formula	space group	case	expt.	theory	remark	result
W	Pm-3n	-0.5% uniaxial strain along [110]	-	DFT-LDA	-	electronic DOS in a window of about ±0.2 eV centered on the Fermi energy 0.318 states/eV per atom
Ca3MoO6	R-3	-	-	HSE06 hybrid DFT	-	calculated lowest direct band-gap energy E_dir 4.115 eV
Be3HgTe4	P-43m	+3% biaxial strain parallel to (110)	-	DFT-LDA	without LO-TO splitting	maximum zone-center phonon frequency (no LO-TO splitting) 472 1/cm
molybdenum diarsenide (MoAs2)	C2/m	+3% axial strain in the [001] direction	-	MACE-MPA-0 (machine-learned potential)	-	energy relative to the unstrained structure 10.87 meV atom⁻¹; longitudinal stress in uniaxial tension (+) or compression (−) 6.744 GPa
wurtzite carborundum	-	+0.8% biaxial strain parallel to (11-20)	unstrained SiC (P63mc): volume = 10.34 Å³/atom (diffraction)	r2SCAN-L	-	V/N 10.5 A^3/atom
Ba2GaNbO6	Fm-3m	+3% biaxial strain parallel to (111)	-	r2SCAN meta-GGA	-	frequency of the lowest Γ-point optical mode (negative values denote imaginary frequencies) 112.9 1/cm; one-third of the trace of the high-frequency dielectric tensor 4.757; long-wavelength refractive index n_∞ averaged over polarisation directions 2.181; optical anisotropy Δn (n_e − n_o) -0.025
Li2InGaSe4	I-42m	-	-	SevenNet-l3i5 (machine-learned potential)	without LO-TO splitting	maximum zone-center phonon frequency (no LO-TO splitting) 328 1/cm
MgZrNi2	P4/mmm	-	-	DFT-LDA	-	frequency of the lowest Γ-point optical mode (negative values denote imaginary frequencies) 143.9 1/cm